compound & symmetry & functional & remark & result & lab value \\
\hline
SiPH$_{6}$I & Cm & HSE & - & calculated band gap 5.36 eV & - \\
MnNiP & P4/mmm & r2SCAN+rVV10 & - & calculated band gap 0.00 eV & - \\
RuVO4 & Cm & r²SCAN & the magnetic order is undecided & largest atomic moment 0.54 μB; magnetisation 0.00 T; size of the spin polarisation at Fermi level 0.0 %; lead of parallel spins over the best other order -1 meV per magnetic atom & - \\
Sr2CrRuO6 & I4/m & r2SCAN+U & - & calculated least direct gap 1.00 eV & - \\
PbSe (lead selenide) & R$\bar{3}$c & GGA-PBE & - & volume 31.9 Å³ per atom & PbSe (Fm-3m): volume 28.45 Å³/atom (120 K, diffraction) \\
LiMn$_{3}$O$_{6}$ & Cm & r²SCAN & - & magnetic moment 0.00 μB per atom & - \\
MnFeAl$_{2}$ & Pmmm & r²SCAN & - & formation energy -0.26 eV per atom & - \\
Hf$_{2}$AsTe & R3m & r²SCAN & - & calculated band gap 0.00 eV & - \\
CuPt-ordered In$_{0.5}$Ga$_{0.5}$Sb & - & r2SCAN+rVV10 & - & formation energy -0.18 eV per atom & - \\
Mn$_{5}$FeO$_{8}$ & I$\bar{4}$m2 & r²SCAN & - & formation energy -1.99 eV per atom & - \\
LiNiFeV$_{2}$O$_{8}$ & P1 & r2SCAN+U & - & volume 11.2 Å³ per atom & - \\
InBr (indium(I) bromide) & Cmcm & G0W0@HSE06 & - & least direct gap by G0W0 from HSE06 2.32 eV; excess of the least direct gap over the band gap by G0W0 from HSE06 0.43 eV & smallest direct gap 2.33 eV (2 K, polarised reflection) \\
Y$_{3}$BiO$_{4}$Br$_{4}$ & P4mm & r²SCAN & - & volume 21.3 Å³ per atom & - \\
LiBaBSe$_{3}$ & P2$_{1}$2$_{1}$2$_{1}$ & HSEsol & - & calculated band gap 3.72 eV & - \\
CuTa$_{2}$WS$_{6}$ & P6$_{3}$22 & GGA-PBE & - & magnetic moment 0.00 μB per atom & - \\
NaFe$_{2}$P$_{2}$ & I4/mmm & r²SCAN & - & formation energy -0.41 eV per atom & - \\